First-principles data

Li2Ba2AsBi (space group Amm2) by BEEF-vdW (remark: doubtful: it includes the strain energy of another functional's geometry) => formation energy -0.90 eV/atom
TaPt2Ni (space group Pmmn) by SCAN (remark: doubtful: it includes the strain energy of another functional's geometry) => formation energy -0.79 eV/atom
Cu2HPTe4 (space group P1) by HSE06 (remark: doubtful: it includes the strain energy of another functional's geometry) => formation energy 0.03 eV/atom
tetragonal Sr₂HfSnO₆ (strontium hafnium tin oxide) (space group P4/mmm) by LDA (remark: doubtful: it includes the strain energy of another functional's geometry) => formation energy -3.20 eV/atom
cubic intermetallic TiPdNi₄ (space group F4̄3m) by AM05 (remark: doubtful: it includes the strain energy of another functional's geometry) => formation energy -0.35 eV/atom
AgY3As2Te2 (space group P-4m2) by revTPSS (remark: doubtful: it includes the strain energy of another functional's geometry) => formation energy -0.91 eV/atom
tetragonal MgHg₄S₄Te (space group I4̄m2) by MACE-MPA-0 (machine-learned potential) => formation energy -0.38 eV/atom
trigonal intermetallic PdAuAg₂ (space group P3̄m1) by HSE06 (remark: doubtful: it includes the strain energy of another functional's geometry) => formation energy 0.22 eV/atom
rhombohedral HgSn₄Se₅ (mercury tin selenide) (space group R3̄m) by PET-OMat-S (machine-learned potential) => formation energy -0.36 eV/atom
orthorhombic Ca₃PbH₂ (calcium lead hydride) (space group Cmcm) by PBEsol => formation energy -0.64 eV/atom
rhombohedral PbReF₆ (lead rhenium fluoride) (space group R3̄m) by PBEsol => formation energy -2.12 eV/atom
tetragonal RbCdCl₂Br (space group P4/mmm) by PBEsol => formation energy -1.42 eV/atom
CsCuC2 (space group P42/mmc) by HSE06 => formation energy 0.22 eV/atom
WPt3 (space group P4/mmm) by LDA (remark: doubtful: it includes the strain energy of another functional's geometry) => formation energy -0.25 eV/atom
ScRh (space group P4/mmm) by LAK (remark: doubtful: it includes the strain energy of another functional's geometry) => formation energy -1.06 eV/atom; vs measured: ScRh (Pm-3m): formation enthalpy = -0.979 eV/atom
tetragonal intermetallic HfTiRuFe (space group P4mm) by r2SCAN => formation energy -0.50 eV/atom